DFT results

nickel orthovanadate [Cmce, no. 64] by r²SCAN+U -> cell volume per atom 10.7 A^3/atom; vs lab value: volume 10.65 Å³/atom (diffraction)
chromium trifluoride [R-3c, no. 167] by OFR2 -> E_form -2.75 eV atom⁻¹; vs lab value: formation enthalpy -1159 kJ/mol (hexagonal, 298 K)
Sc5Ga3 [P63/mcm, no. 193] by DFT-HSE06 -> length of lattice vector a 8.066 Å, c-axis lattice parameter 5.996 Å; vs lab value: a = 8.067, c = 6.036 Å (Si3Mn5 type)
HoIr [Pm-3m] by OFR2 -> E_form -0.91 eV atom⁻¹; vs lab value: formation enthalpy -161 kJ/mol (298 K, high temperature calorimetry)
KOs2O6 [Fd-3m, no. 227] by PBE+D3 -> longitudinal velocity of sound 6.06 km s⁻¹, transverse sound velocity 3.54 km s⁻¹, Debye temperature T_D 478 K; vs lab value: Debye temperature 280 K (β-pyrochlore)
Co2MnGe [Fm-3m] by B3LYP -> net spin moment 1.30 μ_B/atom; vs lab value: saturation moment per atom 1.278 μB (saturation magnetisation)
1T-titanium diselenide by vdW-DF-cx -> B_0 41 GPa
wurtzite ZnO [P63mc] by PBE0 (remark: without LO-TO splitting) -> highest-frequency Γ mode without LO–TO splitting 552 cm-1; vs lab value: highest zone-centre phonon 552 cm⁻¹ (the silent B1 mode, at 10 K, by inelastic neutron scattering, on a single crystal)
zinc-blende ZnSe [F-43m] by B3LYP -> B_0 56 GPa; vs lab value: bulk modulus 61.8 GPa
half-Heusler titanium nickel tin [F-43m, no. 216] by DFT-r2SCAN -> length of lattice vector a 5.906 Å; vs lab value: a = 5.931 Å (half-Heusler, synchrotron powder XRD)
cubic BZO by DFT-PBEsol -> length of lattice vector a 4.181 Å; vs lab value: a = 4.188 Å (powder X-ray diffraction)
PrNi5 [P6/mmm, no. 191] by DFT-r2SCAN -> E_form -0.22 eV atom⁻¹; vs lab value: formation enthalpy -0.2774 eV/atom (CaCu5 type)
Co3Al2Si3O12 [Ia-3d] by r²SCAN+rVV10 -> length of lattice vector a 11.408 Å; vs lab value: a = 11.46 Å (diffraction)
Cr3Si-type Mo3Al by DFT-PBE -> length of lattice vector a 4.969 Å; vs lab value: a = 4.95 Å (A15)
Nb3Se5Cl7 [P21/m, no. 11] by PBE+D3 -> cell volume per atom 24.4 A^3/atom; vs lab value: volume 24.81 Å³/atom (diffraction)
pyrite-type osmium ditelluride by rVV10 -> E_form 0.02 eV atom⁻¹
Mn3Al2Si3O12 [Ia-3d, no. 230] by revTPSS -> length of lattice vector a 11.641 Å; vs lab value: a = 11.621 Å (garnet, 298 K, X-ray diffraction)
chalcopyrite lithium indium telluride [I-42d, no. 122], r2SCAN+rVV10 optimized structure by QSGW -> calculated lowest direct bandgap 3.11 eV; vs lab value: band gap 1.5 eV (tetragonal, direct)
Ba2ZnV2O8 [P21/c, no. 14] by revTPSS -> E_form -2.58 eV atom⁻¹
magnetite (ferroferric oxide) by revPBE+D3 (remark: D3 may have made this false) -> longitudinal velocity of sound 6.77 km s⁻¹, transverse sound velocity 3.16 km s⁻¹, Debye temperature T_D 485 K; vs lab value: longitudinal speed of sound 7.4 km/s (magnetite, mean value for mineral), transverse speed of sound 3407 m/s (magnetite, inverse spinel, single crystal, isotropic aggregate average from single-crystal constants, GHz ultrasonic interferometry), Debye temperature 314 K (300 to 800 K, effective value for Fe on octahedral B site only, from recoil-free fraction, Mössbauer line areas)
manganese phosphorus trisulfide [C2/m, no. 12] by DFT-HSE06 -> cell volume per atom 23.5 A^3/atom
stannite CZGSe, geometry: r2SCAN by PBEsol-1/2 -> calculated E_gap 0.58 eV; vs lab value: Cu2ZnGeSe4 (phase not stated): band gap 1.6 eV (direct)
PdCrO2 delafossite by r²SCANh -> cell volume per atom 11.1 A^3/atom
K2Mn(SO4)2·2H2O [P-1] by DFT-HSE06 (remark: in its own antiferromagnetic order) -> net spin moment 0.00 μ_B/atom
cubic Sc2O3 [Ia-3], on the r2SCAN structure by CAM-B3LYP -> calculated E_gap 8.91 eV; vs lab value: band gap 6.0 eV (approximate)
defect chalcopyrite HgIn2Te4 [I-4] by DFT-PBE -> E_form -0.30 eV atom⁻¹
rock salt lead(II) telluride [Fm-3m, no. 225], r2SCAN+rVV10 optimized structure by QSGW -> calculated lowest direct bandgap 1.31 eV; vs lab value: smallest direct gap 0.32 eV (rocksalt, 300 K, direct)
neighborite (sodium magnesium fluoride) by PBE+D3 -> calculated lowest direct bandgap 6.96 eV
m-lanthanum vanadate by PET-MAD, harmonic, on a structure that the potential relaxed and DFT didn't (remark: without LO-TO splitting) -> highest-frequency Γ mode without LO–TO splitting 844 cm-1; vs lab value: highest zone-centre phonon 881 cm⁻¹ (monazite, infrared)
RbSn2Br5 [I4/mcm, no. 140] by optB88-vdW -> length of lattice vector a 8.410 Å, c-axis lattice parameter 14.531 Å; vs lab value: a = 8.433, c = 14.735 Å (tetragonal, (NH4)Pb2Br5 type, 295 K, neutron powder diffraction)
beryllium telluride [F-43m, no. 216] by DFT-PBEsol -> static ε_r 8.6
γ-germanium(IV) nitride [Fd-3m, no. 227] by rev-vdW-DF2 -> cell volume per atom 10.1 A^3/atom